Simulation summary

Task: estimate the r²SCAN result for rhombohedral BaGe7P12 (No. 148).
Answer: V/N 21.8 Å3/atom

Task: estimate the PBEsol result for tetragonal Mg4Sb2S (No. 139).
Answer: V/N 23.6 Å3/atom

Q: What does r²SCAN give for Hf3ZrO8 (P-4m2)?
A: The V/N is 11.0 Å3/atom.

Q: What does PBEsol give for tetragonal Co7Ga (No. 139)?
A: The V/N is 10.7 Å3/atom.

Q: What does MS1 give for trigonal SrNiSeO6 (No. 149)?
A: The V/N is 12.6 Å3/atom.

Q: What does PBEsol give for HgZnSe2 (Cm) (+0.75% uniaxial strain along [11-20]) (remark: doubtful: it relaxed to a cell whose proportions differ from the given one's by over 8%)?
A: The V/N is 25.6 Å3/atom.

Q: What does r²SCAN+D3(BJ) give for orthorhombic zirconium dichloride (No. 42)?
A: The V/N is 21.7 Å3/atom.
In experiments on ZrCl2 (R3m), the volume is 21.33 Å³/atom (diffraction).

Q: What does PBEsol give for monoclinic In5BP6 (No. 12) (pressure: 10 GPa)?
A: The V/N is 17.2 Å3/atom.

Task: estimate the PBEsol result for Ti2Bi (I4/mmm) (at 8 GPa).
Answer: V/N 18.3 Å3/atom

Task: estimate the PBEsol result for monoclinic HfSi6C3Ge4 (No. 8).
Answer: V/N 15.0 Å3/atom

Q: What does HSE06+D3(BJ) give for monoclinic C10H2I2O2S2 (No. 14) (pressure: 3 GPa)?
A: The V/N is 13.8 Å3/atom.
Measurements on C10H2I2O2S2 (P21/c) at ambient pressure find a volume of 16.37 Å³/atom (93 K, diffraction).

Task: estimate the OFR2 result for rhombohedral Ti2CoPtSi2 (No. 160).
Answer: V/N 15.6 Å3/atom

Q: What does GAM give for BaVF6 (R-3m)?
A: The V/N is 14.7 Å3/atom.

Q: What does Stillinger-Weber (force field) give for rhombohedral ordered Cd0.25Zn0.75S0.5Te0.5 (No. 160)?
A: The V/N is 25.0 Å3/atom.

Task: estimate the SCAN+rVV10 result for tetragonal silver tetrathiophosphate (No. 121) ((001)-plane biaxial strain: -1%).
Answer: V/N 21.0 Å3/atom
In experiments on unstrained Ag3PS4 (Pmn21), the volume is 21.32 Å³/atom (diffraction).

Task: estimate the MACE-MPA-0 (machine-learned potential) result for Cr2TaZrC4 (P2/m) (remark: not the ground state).
Answer: V/N 10.1 Å3/atom

Q: What does PBEsol give for Ga2Al2B3As7 (R3m)?
A: The V/N is 18.7 Å3/atom.

Task: estimate the PBEsol result for orthorhombic Ba2RhPdSn4 (No. 38) ((100)-plane biaxial strain: +1.5%).
Answer: V/N 26.7 Å3/atom

Task: estimate the SevenNet-l3i5 (machine-learned potential) result for tetragonal BaCdBiF (No. 129).
Answer: V/N 27.8 Å3/atom

Task: estimate the PET-OMAD-S (machine-learned potential) result for Cu12Zn3Sn (P4/mmm).
Answer: V/N 12.3 Å3/atom

Task: estimate the r²SCAN result for orthorhombic ZrBi2 (No. 62).
Answer: V/N 27.0 Å3/atom

Task: estimate the PBEsol result for tetragonal CrPd4Au3 (No. 139) (FM ordering).
Answer: V/N 15.3 Å3/atom

Q: What does MACE-MPA-0+D3(BJ) (machine-learned potential) give for triclinic C3H6N10O3 (No. 1) (pressure: 6 GPa)?
A: The V/N is 8.6 Å3/atom.
In the lab, C3H6N10O3 (P1) at ambient pressure shows a volume of 9.53 Å³/atom (296 K, diffraction).

Q: What does PBEsol give for rhombohedral CoPd2PtTe6 (No. 148) (pressure: 0.5 GPa)?
A: The V/N is 22.2 Å3/atom.